{"compound": "HNa3S", "space_group": "Cmcm", "method": "rev-vdW-DF2", "cell volume per atom [A^3/atom]": 19}
{"compound": "B6LaMn2", "space_group": "Immm", "method": "GGA-PBE", "cell volume per atom [A^3/atom]": 9}
{"compound": "CaIn2P2", "space_group": "P-3m1", "observed": "CaIn2P2 (P63/mmc): volume = 24.39 Å³/atom (90 K, diffraction)", "method": "r²SCAN", "cell volume per atom [A^3/atom]": 25}
{"compound": "BaF3I3Ra2", "space_group": "Pmmn", "method": "r²SCAN", "cell volume per atom [A^3/atom]": 31}
{"compound": "NScTi", "space_group": "R-3m", "method": "GGA-PBEsol", "cell volume per atom [A^3/atom]": 14}
{"compound": "elpasolite CoCs2F6K", "method": "r2SCAN+U", "cell volume per atom [A^3/atom]": 18}
{"compound": "Cl6Hg4Ta", "space_group": "Cmcm", "method": "r2SCAN+rVV10", "cell volume per atom [A^3/atom]": 26}
{"compound": "Ge2O6Zr", "space_group": "R3", "method": "r²SCAN", "cell volume per atom [A^3/atom]": 11}
{"compound": "KN3", "space_group": "R-3m", "observed": "KN3 (I4/mcm): volume = 16.62 Å³/atom (diffraction)", "method": "r2SCAN+rVV10", "cell volume per atom [A^3/atom]": 20}
{"compound": "BiCa", "space_group": "P63/mmc", "method": "r²SCAN", "cell volume per atom [A^3/atom]": 33}
{"compound": "RuSbTcTi", "space_group": "P4mm", "method": "r2SCAN+rVV10", "cell volume per atom [A^3/atom]": 16}
{"compound": "CuTl2", "space_group": "I4/mcm", "method": "r²SCAN", "cell volume per atom [A^3/atom]": 22}